Formula & Symmetry & expt. & Functional & Result \\
\hline
ordered Cs$_{0.5}$Na$_{0.5}$MgBi & P4mm, No. 99 & - & PET-MAD-S 1.6+D3(BJ) (machine-learned potential) & C44 6.71 GPa; Voigt-Reuss-Hill Poisson ratio ν$_{VRH}$ 0.252 \\
Ru$_2$MoHf$_3$ & P4/mmm, No. 123 & - & MACE-MPA-0 (machine-learned potential) & C44 63.51 GPa; Voigt-Reuss-Hill Poisson ratio ν$_{VRH}$ 0.313; v$_L$ (polycrystal) 4.749 km/s; transverse acoustic velocity v$_T$ in polycrystalline form 2.478 km/s; Θ$_D$ (elastic) 317.5 K \\
Au$_3$RbSe$_2$ & P$\bar{3}$m1, No. 164 & - & HSE & C44 5.28 GPa; Voigt-Reuss-Hill Poisson ratio ν$_{VRH}$ 0.318; v$_L$ (polycrystal) 1.395 km/s; transverse acoustic velocity v$_T$ in polycrystalline form 0.720 km/s; Θ$_D$ (elastic) 75.60 K \\
Mo$_3$W$_2$Nb$_4$ & P$\bar{3}$m1, No. 164 & - & MACE-MPA-0 (machine-learned potential) & C44 122.0 GPa; Voigt-Reuss-Hill Poisson ratio ν$_{VRH}$ 0.355; v$_L$ (polycrystal) 5.875 km/s; transverse acoustic velocity v$_T$ in polycrystalline form 2.785 km/s; Θ$_D$ (elastic) 364.1 K \\
cadmium sulfide (CdS) & P4$_2$/mnm, No. 136 & CdS (P63mc): Poisson's ratio = 0.364 (isotropic average of measured elastic constants) & Stillinger-Weber (force field) & C44 32.01 GPa; Voigt-Reuss-Hill Poisson ratio ν$_{VRH}$ 0.283 \\
CuAu$_2$Ta & P4mm, No. 99 & - & PET-OMAD-S (machine-learned potential) & C44 68.03 GPa; Voigt-Reuss-Hill Poisson ratio ν$_{VRH}$ 0.392; v$_L$ (polycrystal) 3.658 km/s; transverse acoustic velocity v$_T$ in polycrystalline form 1.542 km/s; Θ$_D$ (elastic) 207.6 K \\
CrNiN2 & I-42d & - & SevenNet-l3i5 (machine-learned potential) & C44 31.06 GPa; Voigt-Reuss-Hill Poisson ratio ν$_{VRH}$ 0.405; v$_L$ (polycrystal) 5.504 km/s; transverse acoustic velocity v$_T$ in polycrystalline form 2.198 km/s; Θ$_D$ (elastic) 341.6 K \\
Al$_3$NiCoRh & P3m1, No. 156 & - & MACE-MPA-0 (machine-learned potential) & C44 66.67 GPa; Voigt-Reuss-Hill Poisson ratio ν$_{VRH}$ 0.313 \\
Ga$_2$PdSr & R$\bar{3}$m, No. 166 & - & PET-MAD-S 1.6 (machine-learned potential) & C44 23.79 GPa; Voigt-Reuss-Hill Poisson ratio ν$_{VRH}$ 0.340; v$_L$ (polycrystal) 3.820 km/s; transverse acoustic velocity v$_T$ in polycrystalline form 1.883 km/s; Θ$_D$ (elastic) 223.0 K \\
ordered Mg$_{0.25}$Hg$_{0.25}$Zn$_{0.5}$S & R3m, No. 160 & - & PET-OMat-S (machine-learned potential) & C44 20.58 GPa; Voigt-Reuss-Hill Poisson ratio ν$_{VRH}$ 0.322; v$_L$ (polycrystal) 4.505 km/s; transverse acoustic velocity v$_T$ in polycrystalline form 2.308 km/s; Θ$_D$ (elastic) 272.6 K \\
YAgTe2 & P-421m & - & GGA-PBEsol & C44 29.14 GPa; Voigt-Reuss-Hill Poisson ratio ν$_{VRH}$ 0.283; v$_L$ (polycrystal) 3.392 km/s; transverse acoustic velocity v$_T$ in polycrystalline form 1.867 km/s; Θ$_D$ (elastic) 204.1 K \\
Sr4Mg3Al & P4/mmm & - & SevenNet-0 (machine-learned potential) & C44 14.21 GPa; Voigt-Reuss-Hill Poisson ratio ν$_{VRH}$ 0.322; v$_L$ (polycrystal) 3.451 km/s; transverse acoustic velocity v$_T$ in polycrystalline form 1.768 km/s; Θ$_D$ (elastic) 179.7 K \\
ordered MnCoSi$_{0.5}$Ge$_{0.5}$ & P$\bar{6}$m2, No. 187 & - & MACE-MPA-0 (machine-learned potential) & C44 43.89 GPa; Voigt-Reuss-Hill Poisson ratio ν$_{VRH}$ 0.290; v$_L$ (polycrystal) 5.608 km/s; transverse acoustic velocity v$_T$ in polycrystalline form 3.051 km/s; Θ$_D$ (elastic) 443.1 K \\
Au$_4$Nb & I4/mmm, No. 139 & - & PET-OMat-S (machine-learned potential) & C44 30.51 GPa; Voigt-Reuss-Hill Poisson ratio ν$_{VRH}$ 0.407; v$_L$ (polycrystal) 3.321 km/s; transverse acoustic velocity v$_T$ in polycrystalline form 1.315 km/s; Θ$_D$ (elastic) 169.5 K \\
ZrTa2NbN4 & P4mm & - & PET-MAD-S 1.6 (machine-learned potential) & C44 30.42 GPa; Voigt-Reuss-Hill Poisson ratio ν$_{VRH}$ 0.352; v$_L$ (polycrystal) 5.772 km/s; transverse acoustic velocity v$_T$ in polycrystalline form 2.755 km/s; Θ$_D$ (elastic) 414.4 K \\
AlCuGe & F$\bar{4}$3m, No. 216 & - & GGA-PBEsol & C44 47.45 GPa; Voigt-Reuss-Hill Poisson ratio ν$_{VRH}$ 0.337; v$_L$ (polycrystal) 5.081 km/s; transverse acoustic velocity v$_T$ in polycrystalline form 2.518 km/s; Θ$_D$ (elastic) 335.6 K \\